Relaxed structures from a DFT study of Gd on Al's site in MgAl2O4 (Fd-3m)

They can include metastable forms and reference structures, such as a clean host or a free molecule. Learned potentials proposed many of the starting structures, and made any amorphous part.

A periodic cell (Al23GdMg12O48, charge -2, atomic moments summing to 1.2 μB), relaxed in DD-RSH-CAM:
84
Lattice="-8.0847 -4.0424 4.0424 -4.0424 4.0424 8.0847 -4.0424 8.0847 -4.0424" pbc="T T T"
O -5.931 6.175 -1.944
Al -3.945 6.176 -1.944
O -3.73 4.387 -1.777
O -9.93 3.981 -0.167
Al -8.011 4.029 -0.105
O -4.199 6.239 -0.051
O -6.027 7.959 -0.134
Al -1.998 2.033 0.004
O -6.113 4.128 0.005
O -7.962 5.894 0.001
Al -6.061 6.031 -0.048
O -3.913 1.912 0.125
Mg -7.102 1.035 0.993
Mg -11.166 4.948 0.957
Mg -7.102 9.072 1.017
O -7.912 4.071 1.745
O -6.186 5.897 1.813
O -3.937 0.114 1.892
O -2.143 1.914 1.909
Al -8.145 5.944 1.898
O -8.287 7.817 1.896
Al -2.036 -0.007 2.02
Al -4.037 2.024 2.015
O -10.093 2.106 2.031
Al -6.044 4.029 1.957
O -10.117 6.117 2.007
Al -10.143 8.005 1.981
Al -9.975 0.156 2.148
O -5.924 2.126 2.123
O -4.142 3.93 2.13
O -8.112 -0.088 2.219
O -12.29 3.981 2.194
Mg -5.061 -1.003 3.032
Mg -8.987 3.266 3.137
Mg -5.173 7.026 3.124
O -8.457 5.617 3.667
O -10.228 7.817 3.837
O -4.145 2.136 3.93
O -5.943 3.92 3.928
O -8.173 -1.92 3.95
O -9.904 -0.088 4.011
Al -4.056 4.055 4.041
Al -10.226 5.945 3.979
Al -8.05 0.017 4.073
O -6.193 0.14 4.131
Al -6.053 2.039 4.054
Al -12.229 4.029 4.113
O -7.94 1.97 4.184
O -10.379 4.071 4.212
O -12.123 5.894 4.162
Gd -7.969 7.868 4.155
O -7.847 10.238 4.277
Mg -11.13 1.035 5.022
Mg -7.099 5.162 5.024
Mg -11.107 9.072 5.022
O -7.992 0.14 5.93
O -10.311 5.897 5.938
O -6.14 1.878 5.984
O -12.119 4.128 6.011
O -3.924 4.16 5.95
Al -8.07 2.039 6.071
Al -10.167 4.029 6.079
Al -12.172 6.031 6.063
O -12.257 7.959 6.096
O -10 2.126 6.2
O -8.196 3.92 6.18
O -14.068 6.174 6.192
O -5.883 6.206 6.24
Mg -9 7.025 6.95
Mg -9.092 -1.003 7.063
Mg -5.023 3.035 7.101
O -12.175 6.239 7.925
O -8.193 2.136 7.979
O -9.993 3.93 7.982
Al -10.109 2.024 8.086
Al -8.083 4.055 8.068
O -10.231 0.114 8.186
O -11.998 1.912 8.21
O -6.173 4.16 8.2
Al -14.068 6.176 8.179
O -13.901 4.387 8.394
O -10.214 1.914 9.98
Al -10.104 -0.007 10.088
Al -12.119 2.033 10.125

A periodic cell (Al23GdMg12O48, charge +1, atomic moments summing to 0.9 μB), relaxed in DD-RSH-CAM with forces of up to 0.15 eV/Å left:
84
Lattice="-8.0847 -4.0424 4.0424 -4.0424 4.0424 8.0847 -4.0424 8.0847 -4.0424" pbc="T T T"
Al -3.976 6.146 -1.926
O -5.902 6.178 -1.906
O -9.937 3.962 -0.127
O -5.959 7.97 -0.109
Al -2.019 2.022 0
Al -8.047 4.038 -0.034
O -7.965 5.919 0.042
Al -6.058 6.071 0.009
O -4.164 6.208 -0.043
O -3.926 1.906 0.118
O -6.162 4.179 0.11
Mg -7.067 1.002 1.012
Mg -11.153 4.996 0.972
Mg -7.072 9.113 0.961
O -3.919 0.101 1.901
O -2.142 1.91 1.908
O -7.966 4.131 1.853
Al -8.135 5.982 1.927
O -6.221 5.976 1.92
O -8.293 7.886 1.899
Al -2.013 0.015 2.025
O -10.152 1.949 1.958
Al -4.042 2.024 2.013
Al -6.059 4.046 2.012
Al -10.03 0.054 2.117
O -5.943 2.14 2.12
O -4.16 3.94 2.132
O -10.052 6.142 2.098
O -8.165 -0.116 2.163
O -12.236 3.963 2.2
Mg -5.056 -1.009 3.008
Mg -4.999 7.061 3.012
Mg -9.032 3.056 3.065
O -8.298 5.933 3.849
O -8.2 -1.929 3.917
O -4.158 2.136 3.91
O -5.946 3.919 3.926
O -10.316 7.912 3.889
O -9.941 -0.113 3.98
Al -8.082 -0.009 4.031
Al -6.056 2.031 4.021
Al -4.037 4.045 4.028
Al -10.151 5.86 3.992
Gd -8.031 8.085 4.044
O -6.21 0.112 4.07
Al -12.163 4.029 4.085
O -7.949 1.909 4.179
O -10.256 4.062 4.177
O -12.016 5.943 4.153
O -5.962 8.274 4.223
O -7.888 10.236 4.241
Mg -11.107 1.007 5.056
Mg -7.062 5.005 5.067
Mg -11.235 9.219 5.182
Al -6.097 -0.056 5.87
O -7.947 0.091 5.947
O -3.934 4.169 5.931
O -10.181 5.95 5.902
O -6.136 1.854 5.962
O -12.004 4.177 5.963
Al -8.067 2.009 6.074
Al -10.092 4.018 6.081
Al -12.111 6.062 6.065
O -9.98 2.113 6.195
O -8.179 3.903 6.189
O -14.038 6.158 6.202
O -5.966 6.213 6.161
O -12.238 7.945 6.161
O -7.895 8.288 6.187
Mg -9.102 -1.018 7.063
Mg -5.055 3.081 7.061
Mg -9.099 7.064 7.122
O -8.196 2.136 7.972
O -9.984 3.929 7.969
O -12.177 6.203 7.962
Al -10.106 2.012 8.081
Al -8.082 4.049 8.088
Al -14.057 6.157 8.135
O -10.218 0.098 8.196
O -12.005 1.909 8.191
O -6.176 4.169 8.194
O -10.205 1.901 9.972
Al -10.111 -0.009 10.098
Al -12.123 2.023 10.096

A periodic cell (Al23GdMg12O48, charge -2), relaxed in DD-RSH-CAM with forces of up to 0.20 eV/Å left:
84
Lattice="-8.0847 -4.0424 4.0424 -4.0424 4.0424 8.0847 -4.0424 8.0847 -4.0424" pbc="T T T"
Al -6.078 8.071 -2.002
O -5.943 6.179 -1.912
Al -3.943 6.169 -1.924
O -3.792 4.364 -1.825
O -9.897 3.972 -0.158
Al -8 4.026 -0.093
O -6.015 7.955 -0.102
Al -1.987 2.014 0.015
O -7.955 5.886 0.006
Al -6.059 6.043 -0.018
O -4.186 6.228 -0.031
O -3.909 1.906 0.129
O -6.106 4.142 0.058
Mg -11.187 4.904 0.937
Mg -7.087 1.024 1.011
Mg -7.105 9.081 1.027
O -7.925 4.086 1.769
O -8.315 7.802 1.849
O -3.94 0.117 1.908
O -2.14 1.906 1.924
Al -8.192 5.946 1.879
O -6.193 5.926 1.861
O -10.091 2.035 2.033
Al -4.036 2.025 2.025
Al -6.046 4.048 1.988
O -10.144 6.1 1.98
Al -10.017 0.084 2.107
O -5.927 2.136 2.131
O -4.136 3.93 2.14
O -8.132 -0.11 2.194
O -12.282 3.972 2.227
Mg -5.059 -1.005 3.044
Mg -9.01 3.216 3.114
Mg -5.118 7.048 3.106
O -8.459 5.723 3.666
O -10.275 7.801 3.809
O -4.153 2.144 3.939
O -5.951 3.942 3.919
Al -10.245 5.946 3.932
O -8.166 -1.926 3.957
O -9.929 -0.11 3.991
Al -6.069 2.048 4.049
Al -4.048 4.053 4.05
Al -8.073 0.014 4.05
O -6.213 0.142 4.112
Al -12.216 4.026 4.124
Gd -8.047 7.97 4.077
O -7.962 1.96 4.161
O -10.355 4.085 4.199
O -12.118 5.886 4.169
O -7.813 10.309 4.311
Mg -11.113 1.024 5.036
Mg -7.107 5.206 5.016
Mg -11.097 9.081 5.018
O -8.011 0.142 5.91
O -6.178 1.908 5.946
O -10.263 5.926 5.931
Al -6.134 -0.088 5.989
O -12.065 4.141 6.017
O -3.898 4.142 5.96
Al -14.125 8.07 6.045
Al -8.075 2.048 6.054
Al -10.136 4.047 6.077
Al -12.142 6.043 6.064
O -12.225 7.955 6.109
O -9.992 2.135 6.197
O -8.204 3.942 6.173
O -14.036 6.179 6.181
O -5.862 6.152 6.261
Mg -9.018 7.048 7.006
Mg -9.079 -1.005 7.064
Mg -5.027 3.008 7.096
O -12.155 6.228 7.938
O -8.184 2.144 7.97
O -9.983 3.93 7.988
Al -10.098 2.025 8.088
Al -8.073 4.053 8.076
O -10.216 0.117 8.184
O -11.994 1.906 8.214
O -6.163 4.142 8.225
Al -14.048 6.169 8.181
O -13.949 4.364 8.332
O -10.199 1.906 9.984
Al -12.108 2.014 10.136

A periodic cell (Al23GdMg12O48, charge +1, atomic moments summing to 0.9 μB), relaxed in HSE06 with forces of up to 0.18 eV/Å left:
84
Lattice="-8.0847 -4.0424 4.0424 -4.0424 4.0424 8.0847 -4.0424 8.0847 -4.0424" pbc="T T T"
Al -3.992 6.142 -1.934
O -5.914 6.159 -1.926
O -9.942 3.999 -0.131
O -5.973 7.96 -0.112
Al -2.026 2.01 0.011
Al -8.041 4.05 -0.046
O -7.958 5.915 0.039
Al -6.064 6.062 -0.007
O -4.166 6.205 -0.049
O -3.926 1.902 0.119
O -6.155 4.157 0.104
Mg -7.062 1.01 1.013
Mg -11.17 5.009 0.967
Mg -7.071 9.113 0.956
O -7.967 4.107 1.843
O -3.928 0.099 1.91
O -2.135 1.904 1.915
Al -8.143 5.972 1.922
O -6.214 5.957 1.918
O -8.279 7.881 1.868
Al -2.024 -0.001 2.023
O -10.159 1.96 1.957
Al -4.043 2.017 2.019
Al -6.063 4.031 2.015
O -8.193 -0.102 2.133
O -5.949 2.131 2.123
O -4.158 3.939 2.128
O -10.053 6.121 2.081
Al -10.061 0.059 2.172
O -12.244 3.964 2.182
Mg -5.054 -1.014 3.023
Mg -4.968 6.996 2.961
Mg -9.045 3.084 3.075
O -8.279 5.906 3.838
O -8.211 -1.923 3.904
O -4.16 2.133 3.918
O -5.952 3.922 3.929
O -10.204 7.896 3.862
O -9.953 -0.109 3.999
Al -6.062 2.02 4.032
Al -4.042 4.033 4.032
Al -10.176 5.946 3.989
Gd -8.079 8.074 4.031
Al -8.084 -0.002 4.053
O -6.219 0.103 4.092
Al -12.165 4.039 4.073
O -7.965 1.92 4.171
O -10.269 4.1 4.168
O -12.059 5.931 4.161
O -5.886 8.269 4.228
O -7.878 10.244 4.233
Mg -11.116 1.01 5.062
Mg -7.064 4.999 5.068
Mg -11.163 9.125 5.083
O -7.989 0.098 5.938
O -3.939 4.16 5.941
O -10.195 5.958 5.92
Al -6.122 -0.06 5.952
O -6.149 1.869 5.963
O -12.017 4.175 5.972
Al -8.081 2.015 6.073
Al -10.099 4.036 6.072
Al -12.129 6.058 6.057
O -12.237 7.943 6.149
O -10 2.128 6.186
O -8.19 3.917 6.185
O -14.065 6.161 6.211
O -5.983 6.215 6.158
O -7.883 8.276 6.2
Mg -9.103 -1.014 7.067
Mg -5.064 3.068 7.059
Mg -9.096 7.051 7.115
O -8.196 2.13 7.975
O -9.997 3.934 7.975
O -12.212 6.178 7.961
Al -10.102 2.018 8.085
Al -8.088 4.038 8.092
Al -14.09 6.219 8.14
O -10.217 0.098 8.192
O -12.012 1.9 8.197
O -6.176 4.154 8.193
O -10.217 1.912 9.982
Al -10.111 0.006 10.087
Al -12.133 2.018 10.093
